Calculations on Ba₃Cu₄As₄ (barium copper arsenide) (C2/m, monoclinic) with DFT (r2SCAN) yield a shear modulus of 33 GPa and a Young's modulus E of 79 GPa.

With DFT (r2SCAN), we obtain for the (101̄4) MgZnTeSe surface (R3m, rhombohedral) a surface formation energy of 0.58 J m⁻².

Measurements on Ca2InSbO6 (P21/c) find a band gap of 4.5 eV (powder, diffuse reflectance). Calculations on double perovskite Ca₂InSbO₆ with DD-r²SCANH with spin-orbit coupling yield a theoretical band gap Eg of 5.32 eV.

With phonons at Γ and the response to a field (r²SCAN+rVV10), we obtain for AgGa₅Te₈ (silver gallium telluride) (P4̄2m, tetragonal) (temperature: 600, bands: hse06, carriers: electrons, doping: 19) a static dielectric constant used in AMSET of 12.6 and a polar phonon effective energy ħω_eff of 21 meV.

Calculations on HgTeO₄ (P2/c, monoclinic) with hybrid DFT (HSE06) yield a theoretical Eg^dir of 3.32 eV, a crystal density of 7.29 g/cc and an E_hull (compound itself excluded from the hull) of -26 meV per atom.

Calculations on the (101) orthorhombic monostrontium ruthenate surface with DFT (r2SCAN) yield a surface formation energy of 1.33 J m⁻².

With DFT (r2SCAN), we obtain for a (110)-oriented surface of Ti-Nb-Bi compound Ti₂NbBi (P4₂/mmc, tetragonal) a surface formation energy of 1.46 J m⁻².

With DFT (r2SCAN), we obtain for Ti₂VO₅ (titanium vanadium oxide) (C2/c, monoclinic) a V/N of 10.6 Å^3/atom.

Calculations on BiP₅ (bismuth phosphide) (P2₁, monoclinic) (temperature: 300) with Boltzmann equation in the hybrid HSE06 yield an average lattice thermal conductivity at 300 K (HSE06) of 3 W m⁻¹ K⁻¹, a κL along the lowest-κ direction at 300 K (HSE06, BTE) of 1.99 W m⁻¹ K⁻¹, an anisotropy factor κ_lat(max)/κ_lat(min) at T = 300 K from the BTE with the HSE06 hybrid functional of 2.06, an average fractional linewidth Γ/ω at T = 300 K from the HSE06 phonon BTE of 1.40 % and a fractional contribution of the wave-like channel to κph at T = 300 K (BTE, HSE06 force constants) of 3.00 %.

With DFT (r2SCAN), we obtain for Nb2Si (I4/mcm) an intermediate-to-maximum principal plasma frequency ratio of 0.72, a solar absorptance of a flat surface of 42 %, a visible light transmission (VLT) at 10 nm film thickness of 17.9 %, a plasmonic figure of merit −ε′/ε″ at 555 nm of 0.00, a spectral reflectance at 555 nm of 54 % and a 555 nm reflectivity contrast between light polarizations of 8 points.

With DFT (r2SCAN), we obtain for the (10-12) surface of RaSr2O3 (P-3m1) a surface formation energy of 0.46 J m⁻².

With DFT (r2SCAN), we obtain for the (121) AgCuHgGeTe₄ surface (I4̄, tetragonal) a surface formation energy of 0.34 J m⁻².

With DFT (r2SCAN), we obtain for a (301̄)-oriented surface of Fe₅B₂ (iron boride) (C2/c, monoclinic) an electron work function of 4.40 eV.

Calculations on the (110) CaY₂Ge₄O₁₂ surface (P4/nbm, tetragonal) with r²SCAN+rVV10 yield an ionization potential of 6.26 eV.

Calculations on ZnBe₃Te₄ (zinc beryllium telluride) (I4̄2m, tetragonal) with DFT (r2SCAN) yield a V/N of 24.0 Å^3/atom.

Calculations on TbMoO₄Cl (C2/m, monoclinic) with hybrid DFT (HSE06) yield a V/N of 17.5 Å^3/atom.

With DFT (r2SCAN), we obtain for CaYAlSiO₆ (Pc, monoclinic) a lattice contribution to the thermal conductivity at 300 K, maximized over direction (Boltzmann equation, r2SCAN functional) of 6.12 W m⁻¹ K⁻¹.

With DFT (r2SCAN), we obtain for a (010)-oriented surface of Li-Mg-Au compound Li₃MgAu₂ (C2/m, monoclinic) a surface formation energy of 0.73 J m⁻².

With DFT (r2SCAN), we obtain for SrGa₂P₂ (strontium gallium phosphide) (R3̄m, rhombohedral) a phononic thermal conductivity κph parallel to the crystallographic a axis at 300 K from the BTE at the r2SCAN level of 11.63 W m⁻¹ K⁻¹, a component of the lattice thermal conductivity tensor along b at 300 K (DFT-r2SCAN, BTE) of 11.63 W m⁻¹ K⁻¹, a κL,c(300 K) from DFT (r2SCAN) + phonon BTE of 9.88 W m⁻¹ K⁻¹, a Λ at κ_cum/κL = 0.5 (r2SCAN phonon BTE, 300 K) of 51.9 nm, an isotope-pure κph at T = 300 K, averaged over directions (BTE, r2SCAN) of 11.27 W m⁻¹ K⁻¹ and a proportion of heat-carrying phonon scattering due to four-phonon interactions in an r2SCAN BTE calculation at 300 K of 6.7 %.

Calculations on KNb₂S₄ (potassium niobium sulfide) (Imm2, orthorhombic) (wavelength: 1240, thickness: 10) with r²SCAN, for the best-conducting or the mean polarisation yield a lowest plasmon energy for the electric field along the most conductive direction or averaged over directions of 0.90 eV and a photon energy at which the interband ε2 reaches 1 for the best-conducting or the mean polarization of 2.14 eV.

Calculations on the Zr-Bi compound ZrBi (Cmcm, orthorhombic) with DFT (r2SCAN) yield a r2SCAN electron-phonon resistivity at 300 K in the lowest-resistivity direction of 85.56 μΩ cm, a resistivity ratio of the least conductive to the most conductive direction at the r2SCAN level of 1.64, a ρph(77 K) from Ziman's formula with r2SCAN of 21.34 μΩ cm, a r2SCAN phonon-limited TCR at 300 K of 0.351 % per K, an electron transport lifetime τtr at 300 K (Drude model, r2SCAN) of 9.4 fs and a plasma energy ħω_p (r2SCAN) of 2.13 eV.

With DFT (r2SCAN), we obtain for double perovskite Ba₂LuSbO₆ a crystal density of 7.53 g/cc, an E_hull (compound itself excluded from the hull) of -118 meV per atom and an atomisation energy per atom of 5.72 eV atom⁻¹.

Calculations on GaSe₂ (gallium selenide) (P1̄, triclinic) with DFT (r2SCAN) yield a high-frequency dielectric constant of 6.67.

Measurements on Y4Si2O7S3 (I41/amd) find a volume of 14.46 Å³/atom (100 K, diffraction). Calculations on Y4Si2O7S3 (I41/amd) with DFT (r2SCAN) yield a V/N of 14.5 Å^3/atom.